We ran DFT (PBEsol) on Au2AgAl (R-3m) and found that its lowest zone-center optical phonon frequency (negative if imaginary) is 52.46 cm⁻¹, its phonon-limited in-plane resistivity ρab at 300 K is 8.606 uOhm cm, its c-axis electron-phonon resistivity at 300 K is 7.672 uOhm cm, its e-ph coupling constant is 0.277 and its electronic mean free path at T = 300 K is 18.75 nm. We ran r2SCAN meta-GGA on Mn3Co4Ru2Bi3 (Imm2) and found that its net magnetization is 1.4 μ_B/atom. We ran r2SCAN meta-GGA on ordered HfTiAs0.5Sb0.5 (I4mm) and found that its unit-cell parameter a is 3.853 Å, its lattice constant c is 15.10 Å, its ρ_calc is 9.620 g/cm3, its ⟨dNN⟩ is 2.748 Å and its mean nearest-neighbour (NN) distance of arsenic for a coordination number of 9 is 2.753 Å. When In3AlSb3As (Cm) is calculated with MACE-MPA-0 (machine-learned potential), the V/N is 33 Å^3/atom. We ran r2SCAN meta-GGA on cinnabar HgTe (-2% biaxial strain in the (11-20) plane) and found that its lowest zone-center optical phonon frequency (negative if imaginary) is 22.40 cm⁻¹. When Sc2B3C (Imm2) is calculated with PET-OMAD-S (machine-learned potential), the incompressibility is 200 GPa. When CuSiO3 (Pmma) (+1.5% uniaxial strain along [010]) is calculated with rVV10 (remark: not the ground state), the V/N is 12 Å^3/atom. As measured, unstrained CuSiO3 (R-3) has a volume of 15.50 Å³/atom (diffraction). We ran HSE06 hybrid DFT on ordered WIn0.5Ga0.5O4 (Imm2) (at 4.5 GPa) and found that its calculated Eg is 0.0 eV.